Simulation summary

HISS gives a (112̄0)-cut slab of Rb₂K₂BeAs₂ (slab thickness of about 8 Å, indexed in the ordered cell, Be atoms nearest the surface replaced with Fe) a maximum spin magnetic moment on a single atom of 3.468 μB.
GGA-PBEsol gives Ni₂Mn₃O₈ (space group C2/m, no. 12) a maximum spin magnetic moment on a single atom of 2.387 μB.
HISS predicts that a 2D slab of V₂CdCl₆ (space group C2/m, no. 12) (2 layers thick) (remark: not the ground state) has a maximum spin magnetic moment on a single atom of 2.668 μB.
HSE predicts that CoSb₂F₁₂ (space group P1̄, no. 2) has a maximum spin magnetic moment on a single atom of 2.747 μB.
HSE06+D3(BJ) gives VSn₂PtSe₈ (space group P2/m, no. 10) a maximum spin magnetic moment on a single atom of 1.872 μB.
r2SCAN+rVV10 predicts that CoAl₂S₄ (space group I4₁/amd, no. 141) (remark: not the ground state) has a maximum spin magnetic moment on a single atom of 2.419 μB.
HSE gives Re substituting for Hf in tetragonal SrHfO3 (space group I4/mcm) (1 in 8) (remark: doubtful: two programs disagree under PBEsol) a maximum spin magnetic moment on a single atom of 1.740 μB.
r²SCAN predicts that the (110) surface of Cs2TlMnCl6 (space group Fm-3m) (7.5 Å film) has a maximum spin magnetic moment on a single atom of 3.743 μB.
PBEsol+SOC gives Mn₂HfWO₈(0 1 0) surface (space group Cmmm, no. 65) (3.5 Å thin film) (remark: not the ground state) a maximum spin magnetic moment on a single atom of 3.627 μB and a magnitude of the largest atomic orbital magnetic moment of 0.003 μB.
r²SCAN gives Cu₂CoCrO₄ (space group C2/m, no. 12) a maximum spin magnetic moment on a single atom of 2.512 μB.
r2SCAN+rVV10 predicts that LiTl₂TiCl₆(101̄0) surface (space group R3̄, no. 148) (8.0 Å thin film) (remark: doubtful: the smearing may have much effect on the result) has a maximum spin magnetic moment on a single atom of 0.916 μB.
r²SCAN gives VPt2S4Te2 (space group C2/m) a maximum spin magnetic moment on a single atom of 1.541 μB.
GGA-PBEsol gives NdScO3 (space group Pnma) a maximum spin magnetic moment on a single atom of 2.861 μB. When it is measured, the ordered moment is 2.07 μB (for Nd, 0.5 K, powder neutron diffraction).
r2SCAN+rVV10 gives In₆ReO₁₂ (space group R3̄, no. 148) a maximum spin magnetic moment on a single atom of 0.523 μB.
r²SCAN gives Hg substituting for Ga in Cr2GaC MAX phase (space group P63/mmc) (1 in 8) a maximum spin magnetic moment on a single atom of 1.956 μB.
BEEF-vdW predicts that FeCl₃ (space group P1, no. 1) has a maximum spin magnetic moment on a single atom of 3.657 μB. As measured, FeCl3 (R-3) has an ordered moment of 4.3 μB (for Fe, 4.2 K, neutron diffraction).
optB88-vdW gives ilmenite-type NiTiO₃ (remark: not the ground state) a maximum spin magnetic moment on a single atom of 1.510 μB. Measurements on NiTiO3 (R-3) find an ordered moment of 2.3 μB (for Ni, neutron diffraction).
r2SCAN+rVV10 predicts that AgCo₂NiF₈(0 1 0) surface (space group Cmmm, no. 65) (10.2 Å thin film) (remark: not the ground state) has a maximum spin magnetic moment on a single atom of 2.934 μB.
rSCAN gives CsMnCrF₆ (space group P312, no. 149) a maximum spin magnetic moment on a single atom of 4.608 μB.
HSE gives the (010) surface of sigma-Ni2P2O7 (space group P21/c) (4.9 Å film) (remark: not the ground state) a maximum spin magnetic moment on a single atom of 1.756 μB.
r2SCAN+D3(BJ) predicts that a Zn-for-Al substitution in double perovskite Sr₂AlNbO₆ (substituted fraction x = 1/4) has a maximum spin magnetic moment on a single atom of 0.178 μB.
HSE predicts that a (001)-cut slab of NdTeCl (thickness: approx. 8 Å) has a maximum spin magnetic moment on a single atom of 2.872 μB.
PBEsol+SOC gives HNiOCl(0 1 0) surface (space group R3m, no. 160) (4.9 Å thin film) a maximum spin magnetic moment on a single atom of 1.511 μB and a magnitude of the largest atomic orbital magnetic moment of 0.174 μB.
HSE gives MnCo₃Ga₂ (space group Cmmm, no. 65) a maximum spin magnetic moment on a single atom of 3.618 μB.